First-principles data

DFT (r2SCAN) predicts that Zr3TiO8 in P-43m (+1.6% biaxial strain in the (001) plane) has a density of 5.586 g/cm³, a mean distance to the closest neighbouring atom of 1.998 Å, a shortest O–neighbor distance in the first coordination shell of 1.861 Å, a longest O–X distance (X = first-shell neighbor) of 2.133 Å and a lattice strain perpendicular to the (001) planes of -1.111 %.
DFT (r2SCAN) predicts that Sc<sub>2</sub>NbGaC in P4/mmm, tetragonal has a density of 5.220 g/cm³, a mean distance to the closest neighbouring atom of 2.362 Å, a lattice parameter along the a axis of 4.422 Å, a length of lattice vector c of 4.304 Å and a mean Nb-site bond distance (CN = 2) of 2.152 Å.
DFT (r2SCAN) gives NbNi<sub>2</sub>Al<sub>3</sub> in P4/mmm, tetragonal a density of 6.046 g/cm³, a mean distance to the closest neighbouring atom of 2.534 Å, a lattice parameter along the a axis of 2.859 Å, a length of lattice vector c of 9.787 Å and a mean Nb-site bond distance (CN = 12) of 2.864 Å.
DFT (r2SCAN) predicts that TlGaCl<sub>5</sub>F in P1, triclinic has a density of 4.358 g/cm³, a mean distance to the closest neighbouring atom of 2.259 Å, a lattice parameter along the a axis of 6.011 Å, a lattice parameter b of 6.101 Å, a length of lattice vector c of 6.481 Å and an average nearest-neighbor distance for fluorine atoms of 1.870 Å.
DFT (r2SCAN) predicts that ZnHg<sub>4</sub>SSe<sub>4</sub> in Imm2, orthorhombic has a density of 7.390 g/cm³, a mean distance to the closest neighbouring atom of 2.586 Å, a lattice parameter along the a axis of 4.223 Å, a lattice parameter b of 4.250 Å, a length of lattice vector c of 30.44 Å and a mean Hg-site bond distance (CN = 4) of 2.654 Å.
DFT (r2SCAN) predicts that beta-Sb<sub>2</sub>O<sub>3</sub> has a density of 5.658 g/cm³, a mean distance to the closest neighbouring atom of 1.999 Å, a lattice parameter along the a axis of 5.027 Å, a length of lattice vector c of 5.438 Å and a mean Sb–neighbor distance (5 nearest neighbors) of 2.244 Å. When it is measured, the density is 5.67 g/cm³ (orthorhombic (valentinite), 298 K) and a = 4.891, b = 12.43, c = 5.406 Å (beta, orthorhombic valentinite, 20 K, powder neutron diffraction, on the paper's own axes).
DFT (r2SCAN) gives VNi in P2/m, monoclinic a density of 7.846 g/cm³, a mean distance to the closest neighbouring atom of 2.494 Å, a lattice parameter along the a axis of 4.490 Å, a lattice parameter b of 2.494 Å, a length of lattice vector c of 6.347 Å and an angle β between the conventional lattice vectors a and c of 101.7 °.
DFT (r2SCAN) gives FrCs3Pt2H4 in Amm2 a density of 6.307 g/cm³, a mean distance to the closest neighbouring atom of 2.263 Å, a lattice parameter along the a axis of 6.328 Å, a lattice parameter b of 6.331 Å, a length of lattice vector c of 13.35 Å and a mean Fr–neighbor distance (5 nearest neighbors) of 3.178 Å.
DFT (r2SCAN) gives Zn2SiGePAs3 in P1 a density of 4.748 g/cm³, a mean distance to the closest neighbouring atom of 2.339 Å, a lattice parameter along the a axis of 5.572 Å, a lattice parameter b of 5.591 Å, a length of lattice vector c of 6.730 Å and a mean Si–neighbor distance (4 nearest neighbors) of 2.340 Å.
DFT (r2SCAN) gives ScGa<sub>4</sub>AlN<sub>6</sub> in P3m1, trigonal a density of 5.141 g/cm³, a mean distance to the closest neighbouring atom of 1.946 Å, a lattice parameter along the a axis of 3.203 Å, a length of lattice vector c of 15.81 Å and a mean N-site bond distance (CN = 4) of 1.967 Å.
hybrid DFT (HSE06) predicts that KTlPb<sub>2</sub>Br<sub>6</sub> in R3, rhombohedral has a density of 4.815 g/cm³, a mean distance to the closest neighbouring atom of 3.097 Å, a lattice parameter along the a axis of 8.102 Å, a length of lattice vector c of 20.70 Å and a mean Pb-site bond distance (CN = 6) of 3.038 Å.
DFT (PBEsol) gives Ga<sub>2</sub>AsPSe<sub>6</sub>Te<sub>2</sub> in P1, triclinic a density of 5.003 g/cm³, a mean distance to the closest neighbouring atom of 2.379 Å, a lattice parameter along the a axis of 6.391 Å, a lattice parameter b of 6.692 Å, a length of lattice vector c of 7.828 Å and a mean P–neighbor distance (4 nearest neighbors) of 2.321 Å.
DFT (r2SCAN) predicts that Pt3In in Cmmm has a density of 17.80 g/cm³, a mean distance to the closest neighbouring atom of 2.809 Å, a lattice parameter along the a axis of 5.663 Å, a lattice parameter b of 7.525 Å, a length of lattice vector c of 3.065 Å and a shortest Pt–X distance (X any atom) of 2.809 Å. In experiments on Pt3In (yixunite, Pm-3m), the density is 18.33 g/cm³.
DFT (PBEsol) predicts that MgFeGa in I4mm, tetragonal (remark: not the ground state) has a density of 5.791 g/cm³, a mean distance to the closest neighbouring atom of 2.501 Å, a lattice parameter along the a axis of 3.020 Å, a length of lattice vector c of 9.423 Å and a mean Fe-site bond distance (CN = 4) of 2.401 Å.
DFT (r2SCAN) gives RbCN in Pmmn, orthorhombic a density of 2.346 g/cm³, a mean distance to the closest neighbouring atom of 1.785 Å, a lattice parameter along the a axis of 4.478 Å, a lattice parameter b of 6.415 Å, a length of lattice vector c of 5.494 Å and a mean Rb-site bond distance (CN = 8) of 3.188 Å. Experimentally, RbCN (Fm-3m) has a density of 2.3 g/cm³.
DFT (r2SCAN) predicts that CsBrF<sub>2</sub> in P6<sub>3</sub>/mmc, hexagonal has a density of 3.348 g/cm³, a mean distance to the closest neighbouring atom of 2.234 Å, a lattice parameter along the a axis of 4.958 Å, a length of lattice vector c of 11.69 Å and a mean Cs-site bond distance (CN = 6) of 3.015 Å.